DFT results

Crystal, Space group, Case, measured, Method, Remark, Result
Ga2 Li2 S6 Si1, Cc, -, -, MACE-MPA-0+D3(BJ) (machine-learned potential), -, bulk modulus B_0 39 GPa
Co1 Fe1 Ga2 Ir2 Zr2, P-4m2, -, -, r²SCAN, doubtful, density of electronic states g(E) within roughly 0.2 eV on either side of the Fermi level 0.546 states/eV per atom; near-E_F spin polarization -51.13 %; maximum spin magnetic moment on a single atom 2.440 μ_B
Li2 Mg1 S4 Si1, I-4, "(001)-plane biaxial strain: +2%, cell clamped out of plane", -, HSE, doubtful: two programs disagree under PBEsol, strain energy E_s 4.156 meV/atom
Cu2 Hg1 S2 Se1 Si1 Te1, P1, "(001) biaxial strain, ε = -4.5%", -, r²SCAN, -, conduction-band effective mass 0.14 m₀
La1 Zn1, Pm-3m, -, volume 26.37 Å³/atom (diffraction), CHGNet 0.3.0 (machine-learned potential), -, volume 26.5 A^3/atom
Ag5 Sn1, R32, -, -, PET-OMat-S (machine-learned potential), -, G_VRH 21.42 GPa; isotropic Young's modulus in the Voigt–Reuss–Hill (VRH) scheme 58.81 GPa; elastic stiffness coefficient c11 103.1 GPa; elastic stiffness coefficient c12 67.48 GPa; elastic stiffness coefficient c13 57.99 GPa; elastic stiffness coefficient c33 120.2 GPa
Al1 Cu9 Ni1 Ru1, P3m1, -, -, PET-OMat-S (machine-learned potential), without LO-TO splitting, top zone-centre optical mode 291 cm-1
Ag1 Al3 Co1 Ni1, I4/mmm, "I4/mmm configuration, 100% heteroatomic pairs", -, SCAN, -, density of electronic states g(E) within roughly 0.4 eV on either side of the Fermi level 0.499 states/eV per atom
double perovskite LiLa2RuO6, -, "(001) biaxial strain, ε = -1.2%", unstrained LiLa2RuO6 (P21/c): volume 12.20 Å³/atom (diffraction), SevenNet-l3i5 (machine-learned potential), -, volume 12.6 A^3/atom
TiMoTaO6, P-31c, +1.5% uniaxial strain along [11-20], -, GGA-PBEsol, -, maximum spin magnetic moment on a single atom 2.104 μ_B; strain energy E_s 2.014 meV/atom; axial stress under uniaxial loading (tensile positive) 4.082 GPa
Bi2GaS4I, C2/m, -, -, r²SCAN, -, conduction-band effective mass 0.41 m₀
Zn3In2Se6, R3, -, -, MACE-MPA-0 (machine-learned potential), -, formation energy -0.64 eV/atom